Crystal; Space group; System; Functional; Remark; Result; expt.
Ti3W3Al2; R32; -; r²SCAN; -; volume 15.8 Å³/atom; -
rock-salt lanthanum phosphide; Fm3̄m; -; PET-OMAD-S (machine-learned potential); -; "shear modulus (Hill average) 19.05 GPa; Young's modulus (Hill average) 52.05 GPa; elastic constant C11 147.8 GPa; elastic constant C12 23.51 GPa; elastic constant C44 6.11 GPa; highest zone-centre vibration of the computed cell 167.1 cm⁻¹"; -
rock-salt strontium telluride; -; -; PET-MAD-S 1.6+D3(BJ) (machine-learned potential); -; "mean lattice thermal conductivity at 300 K 10.81 W/(m K); mean lattice thermal conductivity at 300 K with a single isotope of each element 11.17 W/(m K)"; -
ordered Sc₀.₅In₀.₅N; P3m1; under biaxial strain of -2% in the (0001) plane; DFT-LDA; -; volume 14.3 Å³/atom; -
Cs2SnI6; Fm-3m; -; revTPSS; -; theoretical smallest direct gap 0.417 eV; -
zinc-blende InP; F-43m; +0.75% uniaxial strain along [001]; GGA-PBEsol; -; "density 4.755 g/cm³; mean distance to the nearest neighbour 2.548 Å; shortest distance from In to its first shell of neighbours 2.548 Å; longest distance from In to its first shell of neighbours 2.548 Å; mean transverse strain -0.264 %"; unstrained InP (F-43m): density = 4.8 g/cm³ (given as specific gravity)
B2 cesium bromide; -; -; revPBE; -; theoretical smallest direct gap 4.904 eV; band gap = 7.5 eV (mean value)
BaHg; R-3m; -; GGA-PBEsol; doubtful; density 8.209 g/cm³; -
InAlN2; R3m; -0.5% biaxial strain in the (0001) plane; GGA-PBEsol; -; "elastic constant C33 353.9 GPa; elastic constant C44 60.24 GPa; energy relative to the unstrained cell 0.784 meV/atom; mean in-plane stress, positive in tension -1.708 GPa; Poisson's ratio (Hill average) 0.305; longitudinal speed of sound in a polycrystal 6.951 km/s"; -
WMo3; P4/mmm; -; DFT-LDA; doubtful; density of states within about 0.2 eV of the Fermi level 0.522 states/eV per atom; -
NaTaN2; R-3m; -0.8% biaxial strain in the (11-20) plane; rev-vdW-DF2; doubtful; hole mass (harmonic mean over directions) 0.374 m_e; -
half-Heusler lithium zinc nitride; -; -; HSE03; -; theoretical smallest direct gap 1.764 eV; band gap = 1.98 eV (photoacoustic spectroscopy)
ordered Ta₀.₅Nb₀.₅Mo; Cmm2; -; r²SCAN; -; "Poisson's ratio (Hill average) 0.342; longitudinal speed of sound in a polycrystal 5.364 km/s; transverse speed of sound in a polycrystal 2.627 km/s; elastic Debye temperature 343.6 K"; -
B3 aluminum arsenide; -; -; DFT-LDA; -; volume 22.4 Å³/atom; volume = 22.67 Å³/atom (diffraction)
ordered ZnSe₀.₅Te₀.₅; P4̄m2; under biaxial strain of -2.4% in the (001) plane; GGA-PBEsol; -; strain normal to the (001) plane 2.789 %; -
ZB gallium arsenide; -; at 6 gigapascals; r²SCAN+rVV10; doubtful; mean electron effective mass 0.30 m_e; GaAs (F-43m) at ambient pressure: electron mass = 0.07 m_e (300 K)
WC-type niobium nitride; -; at 3 gigapascals; GGA-PBEsol; -; volume 10.6 Å³/atom; NbN (P-6m2) at ambient pressure: volume = 10.44 Å³/atom (diffraction)
WC-type molybdenum phosphide; -; -; r²SCAN; -; formation energy -0.71 eV/atom; -
Te₂TlY; R3̄m; -; PET-OMAD-S (machine-learned potential); -; "shear modulus (Hill average) 20.24 GPa; Young's modulus (Hill average) 50.98 GPa; elastic constant C11 62.15 GPa; elastic constant C12 17.93 GPa; elastic constant C13 25.94 GPa; elastic constant C33 53.87 GPa"; -
SrGaSiH; P3m1; -1% biaxial strain in the (0001) plane; PBE+D3(BJ); -; mean electron effective mass 0.29 m_e; -
wurtzite ZnS; P63mc; -0.75% biaxial strain in the (0001) plane; Stillinger-Weber (force field); -; volume 19.6 Å³/atom; unstrained ZnS (P63mc): volume = 19.81 Å³/atom (diffraction)
AsBaCu; P6̄m2; -; SevenNet-0 (machine-learned potential); -; volume 25.8 Å³/atom; -
mercuric fluoride; Fm3̄m; at 3 gigapascals; GGA-PBEsol; -; mean electron effective mass 0.27 m_e; -
ordered In₀.₂₅Ga₀.₇₅P; P4̄m2; -; DFT-LDA; -; theoretical band gap 1.31 eV; -